First-principles data

NaErP2S6 [P-1] was studied in DFT-r2SCAN (remark: 4f levels left out), where its calculated bandgap equals 2.9 eV.

Measurements on CaFe3O5 (Cmcm) find an ordered moment of 3.792 μB (for Fe, 5 K, neutron powder diffraction). Within DFT-r2SCAN, CaFe3O5 [Cmcm] is found to have a site magnetic moment (max.) of 3.61 Bohr magnetons, a net magnetization of 0.00 T and an energy gain of the FM state over the most stable alternative spin configuration of -114 meV per magnetic atom.

A neutral O vacancy in MgIn2O4 [Imma] (O-rich) was studied in DFT-r2SCAN, where its ΔEf equals 4.1 eV.

A neutral Pt vacancy in Pt5PbSi [P4/mmm] (Pt-rich) was studied in DFT-PBEsol, where its ΔEf equals 0.1 eV.